Simulation summary

| formula | space group | system | functional | remark | magnetic moment per atom [μB per atom] | expt. |
|---|---|---|---|---|---|---|
| TaNbCo₄ | P6̄m2 | - | DFT (PBEsol) | doubtful | 0.09 | - |
| VWO₅ | Pnma | - | PBE+U | - | 0.14 | - |
| L10 CoPt | P4/mmm | - | r2SCAN meta-GGA | - | 1.22 | net moment = 1.2 μB/atom |
| Ni₇Ru | Im3̄m | - | DFT-LDA | - | 0.00 | - |
| FeBi2Se4 | - | sheet, +1.5% biaxial strain in its plane | WC | - | 0.57 | - |
| Fe₂CoPd | P4/mmm | - | r2SCAN meta-GGA | doubtful: it relaxed to a cell whose proportions differ from the given one's by over 8% | 2.08 | - |
| CdCl2-type manganese chloride | R3̄m | in the unit cell of CdCl₂ | LDA+U | - | 1.67 | - |
| Sr₂TiMnO₆ | P4/mmm | - | WC | not the ground state | 0.30 | - |
| GdYPt₂Sb₂ | R3m | - | LAK | - | 1.17 | - |
| Hf₂ZrVSe₈ | P3̄m1 | - | revPBE | - | 0.09 | - |
| YNi3Al4O12 | Im-3 | - | r2SCAN meta-GGA | - | 0.05 | - |
| Fe₃CoPt₃Ni₅ | Pmm2 | biaxially strained by +3% in the (001) plane, cell otherwise fixed | DFT (PBE) | - | 1.28 | - |
| WRuO₄ | P6̄m2 | - | DFT-LDA | - | 0.08 | - |
| Fe₃NiB₂ | Fmm2 | biaxially strained by -1% in the (001) plane | DFT (PBEsol) | - | 0.90 | - |
| CdCrSe₂ | R3m | uniaxially strained by +1% along [112̄0] | DFT (PBE) | - | 1.00 | - |
| LiPrTl₂ | R3̄m | biaxially strained by -2.4% in the (101̄0) plane | DFT (PBE) | - | 0.00 | - |
| Ba2CaOsO6 | Fm-3m | - | WC | - | 0.18 | - |
| CrFeO₃ | R3̄ | uniaxially strained by +1.2% along [0001] | DFT (PBE) | - | 0.40 | - |
| iron(III) niobate | Cmmm | - | PBE+rVV10L | - | 0.00 | - |
| Mo₄FeS₈ | F4̄3m | in the unit cell of V₄FeS₈ | WC | - | 0.23 | - |
| MgCd₂Mn₃Te₆ | P4/mmm | P = 3 GPa | DFT (PBE) | - | 1.14 | - |
| CaHfFe₄ | P6̄m2 | FM | r2SCAN meta-GGA | - | 1.27 | - |
| Sr2NdIn | Fm-3m | - | DFT (PBE) | - | 1.10 | - |
| La₂CrN₂O₂ | P6̄m2 | P = 3 GPa | MS2 | - | 0.29 | - |
| Mn2FeCoNi12 | I4/mmm | - | DFT (PBEsol) | - | 1.14 | - |
| K₂CrI₆O₁₈ | P1̄ | - | r2SCAN meta-GGA | - | 0.07 | - |
| BiMnSe₃ | C2/m | - | r²SCAN+rVV10 | - | 0.00 | - |
| Heusler MnPd₂Ge | Fm3̄m | - | WC | - | 1.01 | saturation moment per atom = 0.8 μB |
| B1 chromium nitride | - | - | WC | not the ground state | 0.94 | - |
| Ni₂₀B₆Sn₃ | Fm3̄m | uniaxially strained by +3% along [111] | r2SCAN meta-GGA | - | 0.03 | - |
| K₂CoI₄ | P2₁/m | biaxially strained by +1.6% in the (001) plane, cell otherwise fixed | DFT (PBEsol) | - | 0.43 | - |
| MnVO₂S₂ | Pm | P = 12 GPa | r2SCAN meta-GGA | - | 0.63 | - |